Formula; Symmetry; System; Functional; Result; experiment
rhombohedral AlHgSbSe; R3m; -; DFT-PBEsol; "GH 21.60 GPa; aggregate Young's modulus Y (VRH) 56.71 GPa; elastic constant C11 81.10 GPa; elastic constant C12 34.18 GPa; elastic constant C13 32.49 GPa; elastic constant C33 95.73 GPa"; -
orthorhombic OSiZr3; Cmcm; -; MACE-MPA-0 (machine-learned potential); "GH 82.82 GPa; aggregate Young's modulus Y (VRH) 210.4 GPa; ν (Hill average) 0.270; polycrystalline P-wave velocity 6.447 km/s; transverse sound velocity vt of the polycrystalline aggregate 3.618 km/s; Debye temperature from elastic constants 469.2 K"; -
rhombohedral mercury selenide HgSe; R3m; -; Stillinger-Weber (force field); "GH 18.83 GPa; aggregate Young's modulus Y (VRH) 50.36 GPa; elastic constant C11 78.24 GPa; elastic constant C12 40.15 GPa; elastic constant C13 36.43 GPa; elastic constant C33 81.96 GPa"; HgSe (F-43m): shear modulus = 14.8 GPa (isotropic average of measured elastic constants)
hexagonal La-Ga-Al-Sn compound La2GaAl2Sn; P-6m2; -; PET-MAD-S 1.6 (machine-learned potential); "GH 35.91 GPa; aggregate Young's modulus Y (VRH) 91.74 GPa; elastic constant C11 126.5 GPa; elastic constant C12 49.80 GPa; elastic constant C13 49.66 GPa; elastic constant C33 81.54 GPa"; -
tetragonal Ir-Ag-Ga compound Ir4AgGa3; P4/mmm; -; PET-MAD-S 1.6 (machine-learned potential); "GH 72.24 GPa; aggregate Young's modulus Y (VRH) 194.2 GPa; elastic constant C11 307.2 GPa; elastic constant C12 154.0 GPa; elastic constant C13 169.5 GPa; elastic constant C33 266.5 GPa"; -
rhombohedral barium aluminum titanium oxide BaAl2TiO6; R-3; -; SevenNet-l3i5+D3(BJ) (machine-learned potential); "GH 53.30 GPa; aggregate Young's modulus Y (VRH) 138.4 GPa; elastic constant C11 274.6 GPa; elastic constant C12 90.70 GPa; elastic constant C13 35.59 GPa; elastic constant C33 188.5 GPa"; -
orthorhombic Ba4Bi2CdN2Sr; Cmmm; -; DFT-PBEsol; "GH 31.29 GPa; aggregate Young's modulus Y (VRH) 76.01 GPa; ν (Hill average) 0.215; polycrystalline P-wave velocity 3.591 km/s; transverse sound velocity vt of the polycrystalline aggregate 2.164 km/s; Debye temperature from elastic constants 230.0 K"; -
hexagonal ordered PbSe0.8Te0.2; P63/mmc; -; PET-OMat-S (machine-learned potential); "GH 7.01 GPa; aggregate Young's modulus Y (VRH) 19.74 GPa; energy per atom referenced to the P3m1 atomic arrangement 0.585 meV/atom; ν (Hill average) 0.408"; -
orthorhombic ordered Hg0.5Zn0.5SnSb2; Ama2; -; MACE-MPA-0 (machine-learned potential); "GH 11.41 GPa; aggregate Young's modulus Y (VRH) 31.22 GPa; largest normal-mode wavenumber at the simulation cell's Brillouin-zone center 188.8 cm-1; energy per atom referenced to the I-4 atomic arrangement 16.04 meV/atom; ν (Hill average) 0.369; polycrystalline P-wave velocity 3.017 km/s"; -
tetragonal Ti-Fe-Ni compound TiFeNi2; I4/mmm; on the lattice of TiFePt2; EAM (force field); "GH 18.25 GPa; aggregate Young's modulus Y (VRH) 50.52 GPa; elastic constant C11 81.47 GPa; elastic constant C12 75.01 GPa; elastic constant C13 65.13 GPa; elastic constant C33 82.99 GPa"; -
monoclinic potassium cobalt oxide K4Co7O16; P21; -; PET-OMat-S (machine-learned potential); "GH 23.84 GPa; aggregate Young's modulus Y (VRH) 62.95 GPa; ν (Hill average) 0.320; polycrystalline P-wave velocity 4.782 km/s; transverse sound velocity vt of the polycrystalline aggregate 2.460 km/s; Debye temperature from elastic constants 349.9 K"; -
monoclinic strontium calcium iridium selenide Sr2CaIrSe6; P21/c; -; MACE-MPA-0 (machine-learned potential); "GH 9.04 GPa; aggregate Young's modulus Y (VRH) 24.90 GPa; ν (Hill average) 0.377; polycrystalline P-wave velocity 2.910 km/s; transverse sound velocity vt of the polycrystalline aggregate 1.293 km/s; Debye temperature from elastic constants 144.7 K"; -
monoclinic Ge5SnTe6; P2/m; -; PET-OMat-S (machine-learned potential); "GH 26.95 GPa; aggregate Young's modulus Y (VRH) 66.94 GPa; ν (Hill average) 0.242; polycrystalline P-wave velocity 3.586 km/s; transverse sound velocity vt of the polycrystalline aggregate 2.093 km/s; Debye temperature from elastic constants 227.4 K"; -
rhombohedral ordered Rb1.5KLi0.5As; R-3m; -; PET-OMat-S+D3(BJ) (machine-learned potential); "GH 8.52 GPa; aggregate Young's modulus Y (VRH) 21.66 GPa; elastic constant C11 32.98 GPa; elastic constant C12 11.39 GPa; elastic constant C13 3.78 GPa; elastic constant C33 37.80 GPa"; -
monoclinic As2CsHMoO9; P21/c; -; DFT-PBEsol; "GH 9.31 GPa; aggregate Young's modulus Y (VRH) 23.47 GPa; ν (Hill average) 0.261; polycrystalline P-wave velocity 2.786 km/s; transverse sound velocity vt of the polycrystalline aggregate 1.584 km/s; Debye temperature from elastic constants 204.9 K"; -
Li2Tl2SiS6; Cc; -; SevenNet-0 (machine-learned potential); "GH 9.83 GPa; aggregate Young's modulus Y (VRH) 25.47 GPa; ν (Hill average) 0.295; polycrystalline P-wave velocity 2.874 km/s; transverse sound velocity vt of the polycrystalline aggregate 1.549 km/s; Debye temperature from elastic constants 179.3 K"; -
Na5CuO2Te; P4/mmm; -; MACE-MPA-0 (machine-learned potential); "GH 15.97 GPa; aggregate Young's modulus Y (VRH) 41.17 GPa; elastic constant C11 63.95 GPa; elastic constant C12 14.96 GPa; elastic constant C13 20.24 GPa; elastic constant C33 53.94 GPa"; -
orthorhombic Rh-Co-Pt compound Rh6CoPt; Cmmm; -; MACE-MPA-0 (machine-learned potential); "GH 133.5 GPa; aggregate Young's modulus Y (VRH) 343.4 GPa; ν (Hill average) 0.286; polycrystalline P-wave velocity 5.885 km/s; transverse sound velocity vt of the polycrystalline aggregate 3.222 km/s; Debye temperature from elastic constants 443.1 K"; -
NiAgCo3; Cm; -; EAM (force field); "GH 37.51 GPa; aggregate Young's modulus Y (VRH) 103.6 GPa; ν (Hill average) 0.381; polycrystalline P-wave velocity 4.631 km/s; transverse sound velocity vt of the polycrystalline aggregate 2.029 km/s; Debye temperature from elastic constants 293.8 K"; -
Pb2Cd3SnS6; P3m1; -; DFT-PBEsol; "GH 31.17 GPa; aggregate Young's modulus Y (VRH) 81.61 GPa; elastic constant C11 109.0 GPa; elastic constant C12 49.93 GPa; elastic constant C13 54.78 GPa"; -
In3AlSb3P; P3m1; -; PET-OMAD-S (machine-learned potential); "GH 22.08 GPa; aggregate Young's modulus Y (VRH) 57.35 GPa; elastic constant C11 76.60 GPa; elastic constant C12 35.02 GPa; elastic constant C13 27.44 GPa; elastic constant C33 94.04 GPa"; -
tetragonal Co-Rh-Ni-Al compound Co2RhNi2Al5; P4mm; -; SevenNet-l3i5 (machine-learned potential); "GH 56.92 GPa; aggregate Young's modulus Y (VRH) 154.0 GPa; elastic constant C11 227.7 GPa; elastic constant C12 158.4 GPa; elastic constant C13 151.0 GPa; elastic constant C33 202.1 GPa"; -
SrV2Al9; P6/mmm; -; PET-OMat-S (machine-learned potential); "GH 49.42 GPa; aggregate Young's modulus Y (VRH) 121.8 GPa; elastic constant C11 181.9 GPa; elastic constant C12 62.64 GPa; elastic constant C13 31.87 GPa; elastic constant C33 102.8 GPa"; -
NaCaP; F-43m; -; PET-MAD-S 1.6 (machine-learned potential); "GH 27.22 GPa; aggregate Young's modulus Y (VRH) 66.45 GPa; elastic constant C11 83.39 GPa; elastic constant C12 17.82 GPa; elastic constant C44 24.03 GPa; ν (Hill average) 0.221"; -
monoclinic hafnium molybdenum platinum sulfide HfMoPtS6; Cm; -; rVV10; "GH 25.11 GPa; aggregate Young's modulus Y (VRH) 63.16 GPa; ν (Hill average) 0.258"; -
rhombohedral lead bismuth hafnium oxide PbBi2HfO6; R3; on the lattice of CaBi2HfO6; MACE-MPA-0 (machine-learned potential); "GH 19.00 GPa; aggregate Young's modulus Y (VRH) 53.43 GPa; elastic constant C11 179.9 GPa; elastic constant C12 157.2 GPa; elastic constant C13 77.34 GPa; elastic constant C33 72.32 GPa"; -
tetragonal cesium rubidium platinum hydride CsRbPtH4; I-4m2; -; DFT-PBEsol; "GH 5.76 GPa; aggregate Young's modulus Y (VRH) 15.23 GPa; elastic constant C11 17.81 GPa; elastic constant C12 11.11 GPa; elastic constant C13 11.13 GPa"; -
Hf3TiFe2; Amm2; -; PET-OMat-S (machine-learned potential); "GH 45.21 GPa; aggregate Young's modulus Y (VRH) 120.9 GPa; ν (Hill average) 0.337; polycrystalline P-wave velocity 4.005 km/s; transverse sound velocity vt of the polycrystalline aggregate 1.986 km/s; Debye temperature from elastic constants 259.2 K"; -
orthorhombic magnesium vanadium oxide Mg3VO4; Cmmm; -; DFT-PBEsol; "GH 121.8 GPa; aggregate Young's modulus Y (VRH) 295.5 GPa; ν (Hill average) 0.213; polycrystalline P-wave velocity 8.954 km/s; transverse sound velocity vt of the polycrystalline aggregate 5.406 km/s; Debye temperature from elastic constants 844.4 K"; -
hexagonal Cd-Ni compound CdNi5; P-62m; -; MACE-MPA-0 (machine-learned potential); "GH 50.34 GPa; aggregate Young's modulus Y (VRH) 133.2 GPa; elastic constant C11 162.7 GPa; elastic constant C12 75.58 GPa; elastic constant C13 111.2 GPa; elastic constant C33 273.2 GPa"; -
orthorhombic C2NbSiTi3; Cmcm; -; PET-MAD-S 1.6 (machine-learned potential); "GH 118.1 GPa; aggregate Young's modulus Y (VRH) 292.4 GPa; ν (Hill average) 0.238; polycrystalline P-wave velocity 8.023 km/s; transverse sound velocity vt of the polycrystalline aggregate 4.707 km/s; Debye temperature from elastic constants 663.4 K"; -
HgZn4Se4Te; R3m; -; Stillinger-Weber (force field); "GH 25.35 GPa; aggregate Young's modulus Y (VRH) 67.55 GPa; elastic constant C11 112.6 GPa; elastic constant C12 53.52 GPa; elastic constant C13 45.82 GPa; elastic constant C33 93.68 GPa"; -